First-principles data

| formula | space group | case | observed | theory | remark | result |
|---|---|---|---|---|---|---|
| WTiO4 | Pmn21 | at 2 GPa | - | LAK | - | density of states N(E) averaged over approximately E$_{F}$ ± 0.4 eV 0.418 states/eV per atom |
| TaHf$_{2}$Si$_{3}$C$_{6}$ | P3m1, No. 156 | at the lattice parameters of TaTi$_{2}$Si$_{3}$C$_{6}$ | - | PBEsol | doubtful: the average over energy may be far from the value at the Fermi level itself, and can even change the other way | density of states N(E) averaged over approximately E$_{F}$ ± 0.4 eV 0.174 states/eV per atom |
| Hf$_{2}$TaNbC$_{4}$ | P4/mmm, No. 123 | - | - | PBE | - | density of states N(E) averaged over approximately E$_{F}$ ± 0.4 eV 0.266 states/eV per atom |
| Zr3Si4C3Ge4 | R3m | - | - | rVV10 | - | density of states N(E) averaged over approximately E$_{F}$ ± 0.4 eV 0.464 states/eV per atom |
| SrRuO3 | Pnma | +1.5% shear strain between [010] and [001] | unstrained SrRuO3 (Pnma): ordered moment = 1.4 μB (for Ru, neutron powder diffraction) | PBEsol | - | density of states N(E) averaged over approximately E$_{F}$ ± 0.4 eV 0.496 states/eV per atom; near-E$_{F}$ spin polarization -26.50 %; highest spin moment of any atom 1.023 μ_B; E(ε) − E(0) 0.594 meV atom⁻¹; τ$_{shear}$ 1.052 GPa |
| Pt$_{4}$S$_{3}$Se$_{2}$Te$_{3}$ | P3m1, No. 156 | - | - | r2SCAN | - | density of states N(E) averaged over approximately E$_{F}$ ± 0.4 eV 0.522 states/eV per atom |
| tricobalt tetrasulfide | Fd$\bar{3}$m, No. 227 | - | - | LDA | - | density of states N(E) averaged over approximately E$_{F}$ ± 0.4 eV 0.647 states/eV per atom |
| NaLiNi$_{4}$O$_{6}$ | P$\bar{3}$m1, No. 164 | - | - | PBE | doubtful | density of states N(E) averaged over approximately E$_{F}$ ± 0.4 eV 0.419 states/eV per atom; near-E$_{F}$ spin polarization 70.43 % |
| zirconium diphosphide | Pnma, No. 62 | +2% strain applied along the [010] axis | - | PBE | - | density of states N(E) averaged over approximately E$_{F}$ ± 0.4 eV 0.176 states/eV per atom; E(ε) − E(0) 4.035 meV atom⁻¹; σ (uniaxial, tension positive) 3.775 GPa |
| MnFe$_{2}$Pt$_{2}$Ni$_{7}$ | Pmmm, No. 47 | - | - | revPBE | - | density of states N(E) averaged over approximately E$_{F}$ ± 0.4 eV 0.823 states/eV per atom; near-E$_{F}$ spin polarization -37.85 %; highest spin moment of any atom 3.490 μ_B |
| ZrNbO$_{4}$ | P2$_{1}$/m, No. 11 | - | - | PBE+U | doubtful | density of states N(E) averaged over approximately E$_{F}$ ± 0.4 eV 0.543 states/eV per atom |
| WTiAl$_{10}$ | P312, No. 149 | -3% strain applied along the [0001] axis | - | MS2 | doubtful | density of states N(E) averaged over approximately E$_{F}$ ± 0.4 eV 0.445 states/eV per atom |
| CaZrRh$_{2}$In$_{10}$ | Pmmm, No. 47 | uniaxial ε_[001] = -3.6%, ε$_{⊥}$ = 0 | - | WC | - | density of states N(E) averaged over approximately E$_{F}$ ± 0.4 eV 0.399 states/eV per atom |
| C14 Laves phase ThMn$_{2}$ | - | - | - | PBEsol | - | density of states N(E) averaged over approximately E$_{F}$ ± 0.4 eV 1.304 states/eV per atom; near-E$_{F}$ spin polarization -4.78 %; highest spin moment of any atom 1.705 μ_B |
| TaNbSSe$_{3}$ | P3m1, No. 156 | biaxial ε$_{∥}$ = -1.5%, (0001) plane | - | LDA | doubtful | density of states N(E) averaged over approximately E$_{F}$ ± 0.4 eV 0.677 states/eV per atom |
| TiVO$_{4}$ | P2$_{1}$/c, No. 14 | -1.5% equibiaxial strain in (001), other strain components zero | - | PBEsol | - | density of states N(E) averaged over approximately E$_{F}$ ± 0.4 eV 0.441 states/eV per atom; near-E$_{F}$ spin polarization 74.64 %; highest spin moment of any atom 0.898 μ_B; E(ε) − E(0) 8.204 meV atom⁻¹; mean in-plane normal stress in the tension-positive convention -8.531 GPa |